Computed values

compound & space group & case & functional & remark & result & lab value \\
\hline
CaPbCl$_{4}$ & P4/mmm, #123 & - & optB88-vdW & without LO-TO splitting & highest phonon wavenumber at q = 0 (without LO–TO splitting) 216 cm-1 & - \\
Na$_{4}$AgCl$_{5}$ & R-3m, #166 & - & DFT (LDA) & - & computed smallest direct gap 2.877 eV & - \\
Ta$_{2}$NbV$_{3}$Mn$_{6}$ & Cmmm, #65 & +3% biaxial strain in the (010) plane, other dimensions held & PET-OMat-S (machine-learned potential) & without LO-TO splitting & highest phonon wavenumber at q = 0 (without LO–TO splitting) 300 cm-1 & - \\
Mg$_{2}$Cu$_{2}$Al & Immm, #71 & - & DFT (PBEsol) & - & min. optical phonon freq. at Γ (imag. as negative) 128.0 cm-1; electron-phonon coupling parameter 0.280; electron mean free path at 300 K 18.10 nm & - \\
Ru$_{2}$NiAl$_{3}$ & P4/mmm, #123 & - & MS-PBEl & - & electronic density of states near the Fermi level (within about 0.2 eV) 0.541 states/eV per atom & - \\
MgAgGaSe2S & P1 & - & DFT (LDA) & - & computed band gap E$_{g}$ 0.42 eV & - \\
Pd$_{4}$Mg$_{3}$In$_{5}$ & P-43m, #215 & - & r2SCAN+rVV10 & - & volume per atom 21.0 Å³/atom & - \\
PdPt5 & C2/m & - & PET-MAD-S 1.6 (machine-learned potential) & - & formation energy from the elements -0.02 eV/atom & - \\
SnSe$_{2}$ & Fd-3m, #227 & - & MACE-MPA-0 (machine-learned potential) & - & volume per atom 27.9 Å³/atom & SnSe2 (P-3m1): volume = 25.73 Å³/atom (diffraction) \\
AuCu2Ag & Pmmm & - & optB88-vdW & doubtful: the average over energy may be far from the value at the Fermi level itself, and can even change the other way & electronic density of states near the Fermi level (within about 0.2 eV) 0.280 states/eV per atom & - \\
BaSrAsBr & R3m, #160 & - & vdW-DF2 & doubtful & m$_{h}$* (harmonic average over directions) 1.547 m_e & - \\
SnSiP$_{2}$ & I-42d, #122 & on the lattice of ZnSiP2 & DFT (r2SCAN) & without LO-TO splitting & highest phonon wavenumber at q = 0 (without LO–TO splitting) 574 cm-1 & - \\
NiIr$_{3}$Co$_{4}$ & C222, #21 & - & DFT (r2SCAN) & - & electronic density of states near the Fermi level (within about 0.2 eV) 0.922 states/eV per atom; spin polarisation near the Fermi level -29.53 %; maximum atom-resolved spin moment 2.069 Bohr magnetons & - \\
HfTi$_{4}$Mn & C2/m, #12 & -3.6% biaxial strain in the (001) plane & DFT (r2SCAN) & - & min. optical phonon freq. at Γ (imag. as negative) 107.0 cm-1 & - \\
In$_{4}$AlP$_{3}$Sb$_{2}$ & Imm2, #44 & - & DFT (r2SCAN) & - & m$_{h}$* (harmonic average over directions) 0.122 m_e & - \\
Ca$_{2}$SnGeSe$_{4}$ & P2/m, #10 & -0.75% biaxial strain in the (001) plane & hybrid DFT (HSE06) & - & computed band gap E$_{g}$ 1.53 eV & - \\
rhombohedral As$_{2}$Te$_{3}$ & - & -1.6% biaxial strain in the (0001) plane & HISS & - & computed band gap E$_{g}$ 0.65 eV & unstrained As2Te3 (monoclinic, C2/m): band gap = 1.0 eV (0 K) \\
Nb₂ReS₈Zr & P3m1 & +1.6% biaxial (0001) strain at constant perpendicular cell length & vdW-DF & - & electronic density of states near the Fermi level (within about 0.4 eV) 0.609 states/eV per atom & - \\
K$_{3}$VO$_{4}$ & I-42m, #121 & +1% biaxial strain in the (001) plane & DFT (r2SCAN) & - & energy relative to the unstrained structure 0.351 meV per atom; avg. in-plane stress (+ = tension) 0.275 GPa & - \\
WN & Pnma, #62 & - & DFT (PBEsol) & - & bulk elastic modulus 396 GPa & WN (P-6m2): bulk modulus = 383 GPa \\
Zr$_{2}$S$_{3}$Te & P3m1, #156 & on the lattice of Sn2S3Te & r2SCAN+rVV10 & without LO-TO splitting & highest phonon wavenumber at q = 0 (without LO–TO splitting) 327 cm-1 & - \\
ZnPbSn$_{2}$P$_{3}$Sb & P1, #1 & +0.5% biaxial strain in the (100) plane & DFT (r2SCAN) & - & min. optical phonon freq. at Γ (imag. as negative) 55.95 cm-1 & - \\
L12 Fe3Pt & Pm-3m & +3% biaxial strain in the (111) plane & MEAM (force field) & - & min. optical phonon freq. at Γ (imag. as negative) 130.1 cm-1 & - \\
Sn3AuN & Pm-3m & - & hybrid DFT (HSE06) & - & second-order elastic constant C$_{11}$ 71.01 GPa; second-order elastic constant C$_{12}$ 73.57 GPa; second-order elastic constant C$_{44}$ 5.67 GPa & - \\